formula; space group; case; expt.; theory; remark; result
InBSb2; #156; -; -; DFT (PBEsol); -; "density of states within about 0.2 eV of the Fermi level 0.260 states/eV per atom; mean Fermi velocity 4.917 10⁵ m/s"
GaAu3Zn3Sb; #160; -; -; MACE-MPA-0 (machine-learned potential); -; formation energy -0.06 eV per atom
rock salt LiCl; #225; at p = 3 GPa; LiCl (rock-salt, Fm-3m) at ambient pressure: a = 5.14 Å (323 K, salt in PDMS foam, dry N2, partly dehydrated, in situ XRD), density = 2.068 g/cm³ (298 K); r2SCAN meta-GGA; -; "lattice constant a 4.973 Å; density 2.289 g/cm³; mean distance to the nearest neighbour 2.487 Å; shortest distance from Li to its first shell of neighbours 2.487 Å; longest distance from Li to its first shell of neighbours 2.487 Å; change in volume -6.793 %"
RuMoSiGe; #25; -; -; MS2; -; density of states within about 0.4 eV of the Fermi level 0.675 states/eV per atom
NiPtFe; #156; +3% (0001) biaxial strain, out-of-plane dimension fixed; -; optB86b-vdW; -; calculated band gap 0.00 eV
hcp Ta; -; -; Ta (P-421m): volume = 18.41 Å³/atom (diffraction); DFT (PBE); -; volume 18.7 Å³ per atom
ordered Cd0.625Hg0.125Zn0.25Se; #156; uniaxial [0001] strain of -2%; -; SevenNet-l3i5+D3(BJ) (machine-learned potential); -; "energy relative to the unstrained cell 1.936 meV/atom; uniaxial stress, positive in tension -1.115 GPa"
InCu2ScO4; #12; biaxially strained by +1% in the (010) plane; -; r2SCAN meta-GGA; -; mean electron effective mass 0.52 electron masses
Sr2BaO3; #164; P-3m1 site ordering, fraction of unlike pairs = 17%; -; rigid-ion Morse (force field); -; energy relative to the P-3m1 order with 33% unlike pairs 1.106 meV/atom
TiC3O8; #12; -; -; DFT (PBE); -; "density 3.002 g/cm³; mean distance to the nearest neighbour 1.552 Å; lattice constant b 4.725 Å; mean distance from the C site to its 6 nearest neighbours 1.818 Å"
Be2ZnF6; C222; -; -; PBE+D3(BJ); -; calculated smallest direct gap 6.126 eV
InAu4Ag; #187; -; -; DFT (PBEsol); -; calculated band gap 0.00 eV
TaK3O8; #121; biaxially strained by +0.75% in the (001) plane; -; r2SCAN meta-GGA; -; mean electron effective mass 1.47 electron masses
Cd3Pd3As2; #6; -; -; DFT (PBE); -; volume 19.6 Å³ per atom
NbZrCN; #160; -; -; DFT (PBE); -; "density 7.408 g/cm³; mean distance to the nearest neighbour 2.251 Å; lattice constant a 3.212 Å; lattice constant c 15.81 Å; mean distance from the Zr site to its 6 nearest neighbours 2.302 Å"
LaBaLiTeO6; #216; -; -; r2SCAN meta-GGA; doubtful; hole mass (harmonic mean over directions) 1.309 m_e
SnSi6Ge7; #160; uniaxial [0001] strain of +1%; -; DFT (PBEsol); -; "lattice constant a 3.960 Å; lattice constant c 69.00 Å; density 4.231 g/cm³; mean distance to the nearest neighbour 2.421 Å; shortest distance from Ge to its first shell of neighbours 2.389 Å; longest distance from Ge to its first shell of neighbours 2.650 Å"
Ge2Sb2Te5; #8; -; Ge2Sb2Te5 (phase not stated): density = 6.15 g/cm³ (approximate); DFT (PBE); -; "lattice constant a 13.64 Å; lattice constant b 6.104 Å; lattice constant c 9.627 Å; density 5.931 g/cm³; mean distance to the nearest neighbour 2.847 Å; β of the conventional cell 134.2 °"
NbZrSi2; #47; -; -; DFT (PBEsol); -; "density of states within about 0.2 eV of the Fermi level 0.570 states/eV per atom; mean Fermi velocity 5.163 10⁵ m/s"
RuIrPtNi; Pmmm; -; -; DFT (PBEsol); -; calculated band gap 0.00 eV
Nb2TaAsO10; #6; uniaxial [010] strain of -1%; -; PET-OMAD-S (machine-learned potential); -; volume 13.3 Å³ per atom
γ′-Co3W; -; -; -; SevenNet-0 (machine-learned potential); without LO-TO splitting; highest zone-center phonon frequency 223 cm⁻¹
WVS2Se2; #187; -; -; DFT (PBE); -; calculated band gap 0.00 eV
SnCaF4; #129; constrained to the CaPbF4 lattice; -; GLLB-SC; -; calculated band gap 5.80 eV